Simulation summary

Crystal; Space group; experiment; Functional; Remark; Result
LiCaFeAs2; Cccm; -; r2SCAN; -; "largest atomic moment 2.96 μB; magnetisation 0.00 T; size of the spin polarisation at Fermi level 0.00 %; lead of parallel spins over the best other order -121 meV per magnetic atom"
EuBe8As2P4; Immm; -; r2SCAN+rVV10; the magnetic order is undecided; "largest atomic moment 6.89 μB; magnetisation 0.37 T; lead of parallel spins over the best other order 0.0 meV per magnetic atom"
Fe2Pd; P4/mmm; -; r2SCAN; -; "largest atomic moment 3.33 μB; magnetisation 1.86 T; size of the spin polarisation at Fermi level 59 %; lead of parallel spins over the best other order 48 meV per magnetic atom"
Mn2TiO6; P1; -; r2SCAN+U; the magnetic order is undecided; "largest atomic moment 2.64 μB; magnetisation 0.51 T; lead of parallel spins over the best other order -7.1 meV per magnetic atom"
Cr2O3; Pbca; Cr2O3 (R-3c): ordered moment = 2.48 μB (for Cr, spherical neutron polarimetry); r2SCAN+U; -; "largest atomic moment 2.41 μB; magnetisation 0.00 T; lead of parallel spins over the best other order -30 meV per magnetic atom"
ScMg2Ti4C2; R-3m; -; r2SCAN; the magnetic order is undecided; "largest atomic moment 0.46 μB; magnetisation 0.00 T; size of the spin polarisation at Fermi level 0.00 %; lead of parallel spins over the best other order -1 meV per magnetic atom"
Ba4Fe4O11; I4/mmm; -; r2SCAN; -; "largest atomic moment 3.76 μB; magnetisation 0.00 T"
Fe3Pt; Immm; "Fe3Pt (Cu3Au type, Pm-3m): saturation moment per atom = 2.24 μB (0 K, ordered state); Fe3Pt (Pm-3m): ordered moment = 2.7 μB (for Fe)"; r2SCAN; -; "largest atomic moment 3.01 μB; magnetisation 2.08 T; size of the spin polarisation at Fermi level 63 %; lead of parallel spins over the best other order 166 meV per magnetic atom"
Ni7Zn; Fm-3m; -; r2SCAN; -; "largest atomic moment 0.82 μB; magnetisation 0.59 T; size of the spin polarisation at Fermi level 64 %; lead of parallel spins over the best other order 46 meV per magnetic atom"
Ni2O3; R-3c; -; r2SCAN; -; "largest atomic moment 0.94 μB; magnetisation 0.52 T; size of the spin polarisation at Fermi level 100 %; lead of parallel spins over the best other order 8 meV per magnetic atom"
Mn3Al; Pm-3m; -; r2SCAN; -; "largest atomic moment 3.48 μB; magnetisation 0.00 T; size of the spin polarisation at Fermi level 0.00 %; lead of parallel spins over the best other order -70 meV per magnetic atom"
CoBeB; P-62m; -; r2SCAN; -; "largest atomic moment 0.87 μB; magnetisation 0.00 T; size of the spin polarisation at Fermi level 0.00 %; lead of parallel spins over the best other order -9 meV per magnetic atom"